First-principles data

Compound; Symmetry; Theory; Static εr; experiment
α-stannous sulfide; Pnma; PBE0; 24.0; static permittivity = 32 (orthorhombic, distorted NaCl)
beryl (Be3Al2Si6O18); -; r2SCAN0; 5.1; static permittivity = 6.75 (beryl)
orthorhombic YFO; Pnma; revPBE; 55.7; -
perovskite rubidium trifluoromanganate; -; RPBE; 11.9; static permittivity = 9.02 (300 K, from infrared reflection analysis, infrared reflectivity)
wurtzite zinc monoxide; -; r2SCAN+D3; 8.9; static permittivity = 8.5 (wurtzite, averaged)
trirutile zinc tantalate; -; HSE; 38.7; ZnTa2O6 (Pbcn): static permittivity = 38 (ceramic, at microwave frequency)
cadmium thiochromite thiospinel; -; BLYP; 13.8; static permittivity = 9.66 (spinel, 79 K)
rock-salt barium monoselenide; -; PBE+D3; 13.3; static permittivity = 10.7